DFT results

Formula; Space group; Theory; Result; expt.
B1 barium oxide; -; r2SCAN; theoretical least direct gap 2.38 eV; smallest direct gap = 3.98 eV (NaCl type, single crystal, 2 K, direct gap at X point)
Pb₂BaF₆; P6̄, no. 174; PBE0; "theoretical least direct gap 6.37 eV; density 7.49 g/cm³"; -
palladium(II) fluoride (PdF₂); P2₁/c, no. 14; r2SCAN; theoretical least direct gap 1.62 eV; -
Ca2WPN5; P4/nmm; r2SCAN; theoretical least direct gap 0.87 eV; -
Cu2CoO4; P-1; r2SCANh; theoretical least direct gap 0.97 eV; -
Cs3CuC4; R-3m; HSE06; theoretical least direct gap 3.90 eV; -
LaSeO₄Br; C2/m, no. 12; HSE06; theoretical least direct gap 3.81 eV; -
TlUS3; Pnma; r2SCAN+rVV10; theoretical least direct gap 0.83 eV; -
TaTlS₃; Pnma, no. 62; HSE06; theoretical least direct gap 1.67 eV; optical gap = 0.78 eV (at an unstated temperature)
Be₂BrCl₃; Pmn2₁, no. 31; HSE06; "theoretical least direct gap 7.12 eV; density 2.02 g/cm³; energy above competing phases 13 meV/atom"; -
platinum(IV) bromide (PtBr₄); I4₁/a, no. 88; HSE06; theoretical least direct gap 2.11 eV; -
Co₂PO₄Cl; C2/c, no. 15; r2SCAN+U; theoretical least direct gap 3.33 eV; -
RhCa₃O₆; R3̄c, no. 167; r2SCAN; theoretical least direct gap 0.86 eV; -
Si₂CNF; P3m1, no. 156; HSE06; theoretical least direct gap 5.05 eV; -
rock-salt MgSe; Fm-3m; r2SCANh; "theoretical least direct gap 3.99 eV; density 4.20 g/cm³"; "density = 4.2 g/cm³ (rock salt); MgSe (zinc blende, F-43m): band gap = 4.05 eV (300 K)"
Ca₂SBr₂; P3̄m1, no. 164; HSE06; theoretical least direct gap 5.30 eV; -
Li4Sn3Se5; R-3m; HSEsol; "theoretical least direct gap 0.52 eV; density 4.87 g/cm³; energy above competing phases 44 meV/atom"; -
ZnMgOS; P6₃mc, no. 186; r2SCANh; "theoretical least direct gap 2.68 eV; density 3.89 g/cm³; energy above competing phases 271 meV/atom"; -
LiClO3; P1; HSE06; theoretical least direct gap 5.26 eV; -
Zr₃LuTlS₈; P3̄m1, no. 164; HSE06; theoretical least direct gap 1.98 eV; -
Fe₂Zn₃O₆; R3m, no. 160; r2SCAN+U; theoretical least direct gap 2.04 eV; -
RuTaSb; F4̄3m, no. 216; r2SCAN; theoretical least direct gap 2.15 eV; -
lanthanum lutetium oxide (LaLuO₃); P3m1, no. 156; HSE06; "theoretical least direct gap 5.94 eV; density 8.22 g/cm³"; LaLuO3 (perovskite, Pnma): optical gap = 5.6 eV
FeCuCaNaO₄; Pmmm, no. 47; r2SCAN+U; theoretical least direct gap 0.54 eV; -